Simulation summary

Compound  Space group  System  Method  Remark  Result  measured
Zr2Se3S  -  sheet, -3% biaxial strain in its plane  GFN1-xTB (tight binding)  -  directionally averaged hole effective mass (harmonic mean) 0.359 m_e; E_strained − E_unstrained 16.10 meV/atom; avg. in-plane σ2D (tension > 0) -2.124 N/m  -
rhombohedral Ga₂InN₃  R3, No. 146  +1.6% uniaxial strain along [0001]  GFN1-xTB (tight binding)  -  E_strained − E_unstrained 1.660 meV/atom; tension-positive uniaxial stress 2.333 GPa  -
tetragonal Mn₃Fe₃Sn₂N₂  P4̄m2, No. 115  +1.6% biaxial strain in the (100) plane  PBEsol  -  near-Fermi-level density of states (DOS, window half-width ≈ 0.2 eV) 0.843 states/eV per atom; spin polarisation of the electronic states near the Fermi level -13.17 %; largest single-site spin moment (m_max) 2.472 μ_B  -
orthorhombic Li₂NiP₂O₇  Imma, No. 74  -  PBE+U  doubtful  directionally averaged hole effective mass (harmonic mean) 3.709 m_e  -
Ba2NiB6O12  R-3  -  rev-vdW-DF2  -  magnetic moment 0.10 μB/atom  -
rhombohedral Ag₂TaNbO₆  R3, No. 146  -1% biaxial strain in the (0001) plane  PBE  -  out-of-plane strain ε⊥ for the (0001) orientation 0.976 %  -
tetragonal Ge₂CO₂  I4̄m2, No. 119  -2.4% biaxial strain in the (001) plane  PBE+D3(BJ)  -  volume 12.0 A^3/atom  -
rhombohedral Ti₂Ni₂AlSb  R3m, No. 160  -  LDA  -  directionally averaged hole effective mass (harmonic mean) 0.817 m_e  -
AlFeP₂S₆  -  isolated sheet  r2SCAN  -  E_vac − E_CBM 3.80 eV  -
InAl3P2As2  Pmm2  +0.8% uniaxial strain along [100]  GFN1-xTB (tight binding)  -  volume 22.7 A^3/atom  -
LiH  Fm-3m  -1.5% uniaxial strain along [110]  MACE-MPA-0 (machine-learned potential)  without LO-TO splitting  highest Γ-point phonon frequency 699 cm⁻¹  unstrained LiH (Fm-3m): highest zone-centre phonon 592 cm⁻¹ (zone-centre TO phonon)
ZrO2  P42/nmc  +1% uniaxial strain along [110]  rigid-ion Morse (force field)  doubtful  volume 11.1 A^3/atom  unstrained ZrO2 (P42/nmc): volume 11.16 Å³/atom (diffraction)
cubic MnCoIn₂  Fm3̄m, No. 225  at 3 GPa  PBE  -  magnetic moment 1.10 μB/atom  -
cubic PbVO₃  Pm3̄m, No. 221  -  SCAN  -  near-Fermi-level density of states (DOS, window half-width ≈ 0.2 eV) 0.299 states/eV per atom  -
orthorhombic BaSrTi₂O₆  Pmm2, No. 25  -  optB86b-vdW  doubtful: it includes the strain energy of another functional's geometry  heat of formation -3.39 eV atom⁻¹  -
hexagonal K₂CdZnSb₂  P6̄m2, No. 187  -  r2SCAN  -  heat of formation -0.49 eV atom⁻¹  -